LaNbO6Zr (P-31c, #163) by r2SCAN -> compression modulus 140 GPa
Al6HfTiTl4 (Pmm2, #25) by PBEsol -> volume 20.2 A^3/atom
In4Al2P5As (P3m1) by PBEsol -> calculated min. direct gap 0.718 eV
TaCu5 (C2/m) by r2SCAN -> volume 12.7 A^3/atom
AlRhU (P-62m, #189), +0.75% [0001] uniaxial strain by HSE06 -> calculated electronic band gap 0.00 eV [expt.: unstrained AlRhU (P-62m): band gap = 0 eV (a metal, no gap)]
NbZrInAl (P4mm) by r2SCAN -> calculated electronic band gap 0.00 eV
Ta2IrAl5 (C2/m) by TASK -> electronic density of states near the Fermi level (within about 0.2 eV) 0.425 states/eV per atom
CaF6HgRb2 (Fm-3m, #225) by PBEsol -> volume 18.1 A^3/atom
HfSTe (R-3m), at 6 GPa by rev-vdW-DF2 -> electronic density of states near the Fermi level (within about 0.2 eV) 0.298 states/eV per atom
Co2CuTi3 (P-3m1, #164) by LAK (remark: doubtful) -> electronic density of states near the Fermi level (within about 0.2 eV) 0.490 states/eV per atom, degree of spin polarisation around E_F 48.39 %, maximum site-projected spin moment 1.651 μB
Ge5Si4C (Imm2), +1% biaxial strain in the (001) plane, other dimensions held by r2SCAN -> average distance from each atom to its closest neighbor 2.305 Å, minimum first-shell coordination distance d_min of Ge 2.367 Å, longest Ge bond length in the first coordination shell 2.414 Å
Au4W (I4/m, #87), -2% [100] uniaxial strain by r2SCAN -> strain energy 1.264 meV atom⁻¹, stress along the uniaxial loading direction (positive for tension) -1.105 GPa
CuFeRbTe2 (I-4m2, #119) by HSE06 (remark: not the ground state) -> magnetic moment 0.80 μ_B/atom
Co4CuTi (F-43m, #216) by rev-vdW-DF2 -> formation energy per atom -0.11 eV per atom
Au4Pd4Zr (I4/mmm, #139) by LDA (remark: doubtful: it includes the strain energy of another functional's geometry) -> formation energy per atom -0.39 eV per atom
Bi2GeLa6 (Amm2, #38) by PBEsol -> electronic density of states near the Fermi level (within about 0.2 eV) 1.140 states/eV per atom